DFT results

Mo2S3Se (space group Imm2) was studied in r2SCAN+D3(BJ), where its a-axis lattice constant equals 3.201 angstrom, its length of lattice vector b equals 25.05 angstrom, its unit-cell edge length c equals 5.542 angstrom, its ρ equals 5.485 g/cm³ and its nearest-neighbor distance averaged over all atoms equals 2.420 angstrom.
H4ScNF4 (space group I4/mcm) (at 4 GPa) was studied in r2SCAN+D3(BJ), where its a-axis lattice constant equals 5.345 angstrom, its unit-cell edge length c equals 12.88 angstrom, its ρ equals 2.509 g/cm³, its nearest-neighbor distance averaged over all atoms equals 1.500 angstrom, its minimum first-shell distance around Sc equals 1.966 angstrom and its longest Sc–X distance (X = first-shell neighbor) equals 1.996 angstrom.
rhombohedral AlInCdO4 (space group R3m, no. 160) (+2% axial strain in the [0001] direction) was studied in GGA-PBE, where its a-axis lattice constant equals 3.338 angstrom, its unit-cell edge length c equals 27.82 angstrom, its ρ equals 5.907 g/cm³, its nearest-neighbor distance averaged over all atoms equals 2.031 angstrom, its minimum first-shell distance around Al equals 1.877 angstrom and its average lateral strain equals -0.713 %.
CoZnAsBr (space group R3m) (-1.2% biaxial strain in the (0001) plane) was studied in GGA-PBEsol, where its a-axis lattice constant equals 3.456 angstrom, its unit-cell edge length c equals 22.26 angstrom, its ρ equals 6.038 g/cm³, its nearest-neighbor distance averaged over all atoms equals 2.309 angstrom, its minimum first-shell distance around Br equals 2.369 angstrom and its longest Br–X distance (X = first-shell neighbor) equals 2.587 angstrom.
Within GGA-PBEsol, a freestanding sheet of GaIn2Sb3Te9 is found to have an a-axis lattice constant of 7.274 angstrom, a nearest-neighbor distance averaged over all atoms of 2.905 angstrom and a thickness t measured between outermost atomic centres of 7.042 angstrom.
TbSm2Ni12Zn3 (space group P6/mmm) was studied in GGA-PBE, where its a-axis lattice constant equals 8.602 angstrom and its unit-cell edge length c equals 4.004 angstrom.
orthorhombic ordered Sn0.5Ge0.5 (space group Fmmm, no. 69) was studied in GGA-PBE, where its a-axis lattice constant equals 5.485 angstrom, its length of lattice vector b equals 6.105 angstrom, its unit-cell edge length c equals 11.53 angstrom, its ρ equals 6.582 g/cm³, its nearest-neighbor distance averaged over all atoms equals 2.729 angstrom and its minimum first-shell distance around Ge equals 2.598 angstrom.
Within GGA-PBEsol, delta-zinc chloride (-0.8% axial strain in the [010] direction) is found to have an a-axis lattice constant of 6.397 angstrom, a length of lattice vector b of 7.750 angstrom, a unit-cell edge length c of 6.107 angstrom, a ρ of 2.990 g/cm³, a nearest-neighbor distance averaged over all atoms of 2.264 angstrom and a minimum first-shell distance around Zn of 2.263 angstrom. Experiment gives ZnCl2 (Pna21) a = 6.443, b = 7.693, c = 6.125 Å (X-ray diffraction, on the paper's own axes). Experiment gives unstrained ZnCl2 (δ, Pna21) a density of 2.98 g/cm³ (calculated from lattice parameters).